DFT results

Calculations on KLi2AlF6 in P6322 with r2SCAN meta-GGA yield a theoretical band gap of 8.1 eV.
With HSE06 hybrid DFT, we obtain for HoTiO₃Cl in #12 (remark: 4f levels left out) a theoretical band gap of 4.9 eV.
Calculations on Yb₄As₂O in #139 with r2SCAN meta-GGA yield a theoretical band gap of 0.0 eV.
Calculations on NiMnO(SO₄) in #15 with r2SCAN+U yield a theoretical band gap of 2.0 eV.
Calculations on Sr₂CrIrO₆ in #87 with r2SCAN meta-GGA yield a theoretical band gap of 0.0 eV.
Calculations on NiFe2O4 in Ima2 with r2SCAN+U yield a theoretical band gap of 1.3 eV.
With HSE06 hybrid DFT, we obtain for CsTl4Br5 in P4/mmm a theoretical band gap of 2.9 eV.
With r2SCAN meta-GGA, we obtain for CePt₃Si in #99 a theoretical band gap of 0.0 eV. As measured, it has a band gap of 0 eV (tetragonal P4mm, a metal, no gap).
Calculations on KCu₃S₂ in #12 with DD-r2SCANH with spin-orbit coupling yield a theoretical band gap of 1.7 eV. As measured, it has a band gap of 1.46 eV (powder, UV-vis absorption).
With GW (G0W0 from r2SCAN), we obtain for BaGaSiH in #156 (start: r²SCAN) a theoretical band gap of 1.1 eV.
With HSE06 hybrid DFT, we obtain for Mg₂ZnN₂ in #139 a theoretical band gap of 1.3 eV.
With r2SCAN+rVV10, we obtain for MgTlBi in #62 a theoretical band gap of 0.1 eV.
With HSE06 hybrid DFT, we obtain for half-Heusler LiMgBi in #216 a theoretical band gap of 0.7 eV. When it is measured, the band gap is 0.4 eV (antifluorite type).
With HSE06 hybrid DFT, we obtain for Ca₃Y₂Hf₃O₁₂ in #1 a theoretical band gap of 6.1 eV.
With r2SCAN meta-GGA, we obtain for Ca₂ZnAl₂N₄ in #15 a theoretical band gap of 2.9 eV.
Calculations on HfIrBe in Pnma with DFT (PBE) yield a theoretical band gap of 0.0 eV.
With r2SCAN meta-GGA, we obtain for Co₂InTeSe₂ in #119 a theoretical band gap of 0.0 eV.
With r2SCAN0, we obtain for LiPF₆ in #149 a theoretical band gap of 12.3 eV.
Calculations on 6R-CaGe₂ with r2SCAN+rVV10 yield a theoretical band gap of 0.0 eV.
With HSE06 hybrid DFT, we obtain for Pb₂O₃ in #14 a theoretical band gap of 2.0 eV.
Calculations on NaFeCl₄ in #19 with r2SCAN+rVV10 yield a theoretical band gap of 2.2 eV.
Calculations on CsAu₂P in #129 with HSE06 hybrid DFT yield a theoretical band gap of 0.6 eV.
Calculations on ScHf3N5 in Cm with an optimally tuned hybrid with spin-orbit coupling yield a theoretical band gap of 2.0 eV.
With HSE06 hybrid DFT, we obtain for YAsTe in #62 a theoretical band gap of 0.6 eV.
Calculations on Li₂Ge₂O₅ in #37 with DD-r2SCANH with spin-orbit coupling yield a theoretical band gap of 7.5 eV.
With HSE06 hybrid DFT, we obtain for CsTaSe₅ in #4 a theoretical band gap of 1.1 eV.
Calculations on HfO2 in C2/m with HSE06 hybrid DFT yield a theoretical band gap of 6.4 eV. Experiment gives HfO2 (phase not stated) a band gap of 5.8 eV (approximate value).
With HSE06 hybrid DFT, we obtain for AuI in #138 a theoretical band gap of 2.6 eV.
Calculations on IrTaTe₄ in #12 with HSE06+D3 yield a theoretical band gap of 0.0 eV.
Calculations on Li₅La₂Ni₂N₄ in #139 with DFT (PBE) yield a theoretical band gap of 0.0 eV.
With r2SCAN meta-GGA, we obtain for AcPtAl in #198 a theoretical band gap of 0.0 eV.
With r2SCAN meta-GGA, we obtain for Nd₂NiRuO₆ in #14 (remark: 4f levels left out) a theoretical band gap of 0.6 eV.